Calculated properties

Task: estimate the DD-r2SCANH with spin-orbit coupling result for TlZnCl3 [P63/mmc].
Answer: DD-r2SCANH minimum direct gap minus fundamental gap 0.00 eV

Task: estimate the DFT (r2SCAN) result for beta-YF3-type SmF3.
Answer: mean atomic volume 12.8 Å3/atom
Experimentally, it has a volume of 13.00 Å³/atom (diffraction).

Task: estimate the r2SCAN+rVV10 result for TiTeS [No. 156].
Answer: crystallographic density Dx 4.90 g/cm³, decomposition energy (negative if stable) 16 meV per atom, crystal binding energy relative to isolated atoms 4.69 eV atom⁻¹ and D(EF) 0.33 per eV per atom

Q: What does hybrid DFT (HSE06) give for KLuSnO4 [No. 26]?
A: The calculated smallest direct gap is 4.17 eV.

Task: estimate the DFT (r2SCAN) result for Rb2Re3Se6 [C2/c].
Answer: magnetization M 0.00 μB per atom

Task: estimate the VASP (PBEsol) result for GaAs, doped with 10^18.85 cm⁻³ Be, grown at 900 °C with anion share 0.78 (remark: in holes, at the solubility limit).
Answer: log₁₀ of the upper limit on doping in cm⁻³ 20.83

Task: estimate the DD-r2SCANH with spin-orbit coupling result for Ca2MgWO6 [P21/c].
Answer: calculated band gap Eg 5.79 eV

Task: estimate the r2SCAN+rVV10 result for TlPO4 [No. 63].
Answer: formation energy from the elements -1.81 eV atom⁻¹

Task: estimate the DFT (r2SCAN) result for Rb2PtH6 [No. 164].
Answer: crystallographic density Dx 4.30 g/cm³, decomposition energy (negative if stable) 46 meV per atom and crystal binding energy relative to isolated atoms 2.78 eV atom⁻¹

Q: What does hybrid DFT (HSE06) give for Be3Ga7AlI16 [P1]?
A: The calculated band gap Eg is 2.89 eV.

Task: estimate the hybrid DFT (HSE06) result for LiGe2N3 [C2/m].
Answer: calculated smallest direct gap 2.86 eV
In the lab, LiGe2N3 (Cmc21) shows a band gap of 4.16 eV.

Q: What does r2SCAN+rVV10 give for Hf2Se(0001) [No. 164]?
A: The work function is 4.96 eV.